DFT results

crystal, symmetry, case, functional, V/N [Å³ per atom], experimental value
YFeNi₄Se₈, "F4̄3m, #216", under 3 GPa, DFT (PBE), 19.9, -
B2 NiTi, -, -, DFT (LDA), 12.6, NiTi (P21/m): volume = 13.73 Å³/atom (diffraction)
beta-Ge3N4, P63/m, -, MACE-MPA-0 (machine-learned potential), 12.7, -
Ba4V6MoO16, Fmm2, -, PBE+U, 20.4, -
MgCdTe₂, "P3m1, #156", -, DFT (LDA), 32.8, -
Li₂NdMn₃, "P6/mmm, #191", -, DFT (PBE), 17.7, -
MoSeTe, P63mc, -, PBE+D3(BJ), 21.8, -
TiS₃, "P2₁/m, #11", -, r²SCAN+D3(BJ), 18.4, "volume = 18.12 Å³/atom (293 K, diffraction)"
K₂ClBr, "R3̄m, #166", -, MACE-MPA-0+D3(BJ) (machine-learned potential), 33.1, -
MgGeTi₂O₆, "R3, #146", -, rev-vdW-DF2, 11.1, -
ZnSnO₂, "P4mm, #99", -, MACE-MPA-0+D3(BJ) (machine-learned potential), 16.5, -
Sr₂AuC, "Cmcm, #63", -, DFT (r2SCAN), 25.3, -
Al₂Cu, "I4/mcm, #140", under 9 GPa, PET-MAD-S 1.6 (machine-learned potential), 13.5, Al2Cu (I4/mcm) at ambient pressure: volume = 14.96 Å³/atom (diffraction)
Sr₂NbZrO₆, "P4/mmm, #123", -, SevenNet-0 (machine-learned potential), 14.3, -
NaReO4, I41/a, -, DFT (PBEsol), 13.9, -
Ti₂HgN₂, "P4mm, #99", -, DFT (PBEsol), 16.0, -